Compound & Symmetry & System & Theory & Remark & Formation energy [eV per atom] & experimental value \\
\hline
thorium oxytelluride (ThOTe) & P4/nmm & - & r2SCAN, corrected for spin-orbit coupling & it relaxed far from the starting structure & -2.9 & - \\
indium(III) telluride (In$_2$Te$_3$) & Imm2 & - & PBE & - & -0.3 & In2Te3 (F-43m): formation enthalpy -47.4 kcal/mol (298 K, combustion calorimetry) \\
ytterbium phosphate (YbPO$_4$) & I4$_1$/amd & - & optB86b-vdW & - & -2.9 & formation enthalpy -1937 kJ/mol, or -3.346 eV/atom (powder, 298 K, oxide-melt drop solution calorimetry) \\
Ti$_5$Sr$_2$Ba$_3$O$_{15}$ & C2/m & - & LDA & - & -3.5 & - \\
PdGd & Cmcm & - & AM05 & - & -0.8 & formation enthalpy -165 kJ/mol (298 K, high temperature calorimetry) \\
CsCl-type IrSc & - & - & BLYP & - & -1.2 & formation enthalpy -180 kJ/mol (give or take 0.031, by direct synthesis calorimetry) \\
cadmium antimonide (CdSb) & Pbca & - & SCAN & - & -0.1 & formation enthalpy -14.4 kJ/mol (298 K) \\
PrLuSe3 & Cmcm & - & BLYP & - & -1.9 & - \\
CdBiO$_2$Cl & P2$_1$/m & - & revPBE & it relaxed far from the starting structure & -1.1 & - \\
tin(IV) fluoride (SnF$_4$) & I4/mmm & - & r2SCANh & - & -2.6 & formation enthalpy -1188 kJ/mol (298.15 K) \\
W5B21 & P63/m & - & AM05 & - & -0.3 & - \\
SnAu$_2$K$_2$S$_4$ & P$\bar{1}$ & - & r2SCAN+D3 & - & -0.8 & - \\
TlSe-type thallium monosulfide & - & - & LAK & - & -0.3 & formation enthalpy -52.72 kJ/mol (298 K) \\
α-alane (aluminum hydride) & - & - & vdW-DF-cx & - & 0.0 & formation enthalpy -11.4 kJ/mol (by calorimetry) \\
γ-cesium lead iodide & - & - & HSEsol & - & -1.1 & formation enthalpy -538.9 kJ/mol, or -1.117 eV/atom (solution calorimetry in DMSO) \\
BaLa2In2S7 & Pbam & - & optB86b-vdW & - & -1.7 & - \\
orthorhombic FeLuO$_3$ & Pnma & - & PBE+D3 & - & -2.4 & - \\
BiVO$_8$Se$_2$ & P2$_1$/c & - & HSE06 & it relaxed far from the starting structure & -1.3 & - \\
C15 GdFe2 & Fd-3m & - & r2SCAN0 & - & 0.1 & formation enthalpy -35 kJ/mol, or -0.12 eV per atom (at 298 K, by solution calorimetry) \\
Bi4Ge3O12 & I-43d & - & PBE & - & -1.5 & - \\
antimonselite (antimony selenide) & - & - & MACE-MPA-0 (a learned potential that was trained on PBE), at its own relaxed structure and not DFT's & - & -0.3 & formation enthalpy -30.5 kcal/mol, or -0.265 eV/atom (298 K, high-temperature calorimetry) \\
B2 CuY & - & - & HSEsol & - & -0.2 & formation enthalpy -39 kJ/mol \\
orthorhombic perovskite strontium zirconate & Pnma & - & vdW-DF3-opt2 & - & -3.5 & formation enthalpy -422.6 kcal/mol, or -3.665 eV/atom (298 K) \\
Td-tungsten ditelluride & - & - & LAK & - & 0.0 & formation enthalpy -38 kJ/mol (single crystal, 298.15 K, fluorine combustion calorimetry) \\
magnesium chromite (MgCr$_2$O$_4$) & Fd$\bar{3}$m & - & SCAN & - & -2.7 & formation enthalpy -1778 kJ/mol, or -2.632 eV/atom (298 K, Kubaschewski's thermochemical tables) \\
L12 Cu$_3$Pt & - & on the r2SCAN structure & RPA & - & -0.2 & formation enthalpy -43.2 kJ/mol \\
Heusler InTiNi$_2$ & - & - & LDA & - & -0.4 & formation enthalpy -114 kJ/mol (298 K, direct reaction calorimetry) \\
α-antimony telluride & - & - & LAK & - & -0.1 & formation enthalpy -56.5 kJ/mol (rhombohedral, 298 K) \\
alpha-Sn$_2$Pd & - & - & r2SCAN0 & - & -0.4 & formation enthalpy -150 kJ/mol (at 300 K, by direct drop calorimetry) \\
gamma-silicon nitride & - & - & r2SCAN & - & -1.1 & formation enthalpy -776 kJ/mol (powder, oxide melt drop solution calorimetry) \\
Pb$_3$Zr$_5$ & P6$_3$/mcm & - & PBE+D3 & - & -0.3 & formation enthalpy -404.8 kJ/mol, or -0.5244 eV/atom (high-temperature direct synthesis calorimetry) \\
1:2 ordered perovskite barium magnesium tantalate & - & - & MS2 & - & -3.1 & - \\